PBE0 run on zircon-type dysprosium vanadate (remark: 4f levels left out) finished: calculated direct gap Eg^dir = 5.36 eV [experimental value: optical gap = 3.72 eV (roughly, at an unstated temperature, by diffuse reflectance, on a polycrystal)]
G0W0@PBE run on LiSrBO3 in P2_1/c, on the r2SCAN structure finished: calculated direct gap Eg^dir = 7.49 eV
PBE0 run on lithium triniobate (LiNb3O8) in P2_1/c finished: calculated direct gap Eg^dir = 5.55 eV [experimental value: band gap = 3.71 eV (powder, diffuse reflectance)]
r2SCANh run on xenotime ytterbium phosphate finished: calculated direct gap Eg^dir = 3.21 eV